{"formula": "Ag1 Cu2 Ru3", "sg": "P3m1", "xc": "PBEsol", "DOS within ~0.2 eV of EF [states/eV per atom]": 1.042, "spin polarization P close to the Fermi level [%]": -1.10, "arithmetic mean of the Voigt and Reuss shear moduli [GPa]": 88.30, "Young's modulus (Voigt–Reuss–Hill average) [GPa]": 233.7, "c11 [GPa]": 399.9, "c12 [GPa]": 189.8}
{"formula": "kotulskite (PdTe)", "sg": "P63/mmc", "case": "-2.25% [0001] uniaxial strain", "xc": "PBEsol", "mean atomic volume [Å³ per atom]": 20.8, "measured": "unstrained PdTe (P63/mmc): volume 21.17 Å³/atom (diffraction)"}
{"formula": "Ni1 P4 Pt3 Ru4", "sg": "P-43m", "xc": "r2SCAN+rVV10", "mean atomic volume [Å³ per atom]": 14.0}
{"formula": "Ir1 Si2 Ti2", "sg": "Immm", "xc": "HISS", "mean atomic volume [Å³ per atom]": 14.4}
{"formula": "Ti6SeO5", "sg": "P-62m", "case": "+2% biaxial strain in the (10-10) plane, other dimensions held", "xc": "r²SCAN", "E(ε) − E(0) [meV per atom]": 13.55, "mean in-plane stress σ∥ (positive = tensile) [GPa]": 9.516}
{"formula": "Na3AgBr3I", "sg": "Cm", "xc": "HSE06", "theoretical smallest direct gap [eV]": 4.112}
{"formula": "Ag1 Cl6 Na1 Pt1", "sg": "P312", "xc": "PBEsol", "remark": "doubtful", "mean high-frequency relative permittivity": 4.043, "long-wavelength refractive index n∞ averaged over polarisation directions": 2.011}
{"formula": "Cd2 Mg1 S3", "sg": "P-3m1", "xc": "r²SCAN", "mean atomic volume [Å³ per atom]": 19.4}
{"formula": "Al1 Au2", "sg": "Fm-3m", "xc": "HSE12s", "mean atomic volume [Å³ per atom]": 18.3}
{"formula": "Al2 As2 In1 P1", "sg": "Immm", "xc": "HSE06", "formation energy [eV/atom]": -0.20}
{"formula": "wurtzite BeTe", "case": "under 1 GPa pressure", "xc": "HSE06", "mean atomic volume [Å³ per atom]": 21.9}
{"formula": "Ba3 O1 Se4 Si1", "sg": "R3m", "xc": "LDA", "remark": "doubtful", "hole conductivity effective mass (directional harmonic mean) [m0]": 1.458}
{"formula": "Ag2 Cs1 Rb1 Se2", "sg": "P4mm", "xc": "r2SCAN+D3(BJ)", "remark": "without LO-TO splitting", "ω_max(Γ) [cm⁻¹]": 138}
{"formula": "δ-AuSn", "sg": "P63/mmc", "case": "+2.4% biaxial strain in the (0001) plane", "xc": "PET-OMat-S (machine-learned potential)", "mean atomic volume [Å³ per atom]": 24.6, "measured": "unstrained AuSn (P63/mmc): volume 22.35 Å³/atom (diffraction)"}
{"formula": "Ga1 V1", "sg": "Cmcm", "xc": "HSE06", "formation energy [eV/atom]": -0.21}
{"formula": "ordered CdS0.4Se0.6", "sg": "R3m", "xc": "Stillinger-Weber (force field)", "remark": "without LO-TO splitting", "ω_max(Γ) [cm⁻¹]": 367}
{"formula": "tetragonal SrCuO2", "case": "+1.6% equibiaxial strain in (001)", "xc": "PET-OMAD-S (machine-learned potential)", "E(ε) − E(0) [meV per atom]": 7.044, "mean in-plane stress σ∥ (positive = tensile) [GPa]": 5.322}
{"formula": "Hf2 S4 Se2 Zr1", "sg": "Cm", "xc": "DD-r2SCANH+SOC", "theoretical smallest direct gap [eV]": 2.394}
{"formula": "K2Ag2ThS4", "sg": "C2/m", "case": "-0.8% uniaxial strain along [100]", "xc": "r²SCAN", "theoretical bandgap [eV]": 1.92}
{"formula": "D1a WNi4", "case": "-1.2% [110] uniaxial strain", "xc": "HSE06", "theoretical bandgap [eV]": 0.00}
{"formula": "Ca2 H4 Pt1", "sg": "I4/mmm", "xc": "HSE06", "average electron effective mass [m0]": 0.19}
{"formula": "CuSiP2", "sg": "I-42d", "xc": "r²SCAN", "lowest zone-center optical phonon frequency (negative if imaginary) [cm⁻¹]": 108.7}
{"formula": "Mo1 Nb1 O8 V1", "sg": "Cm", "xc": "mBEEF", "mean atomic volume [Å³ per atom]": 13.7}
{"formula": "Cr1 P1", "sg": "Cmcm", "xc": "r2SCAN+rVV10", "DOS within ~0.2 eV of EF [states/eV per atom]": 0.846, "mean Fermi speed [10⁵ m/s]": 2.712}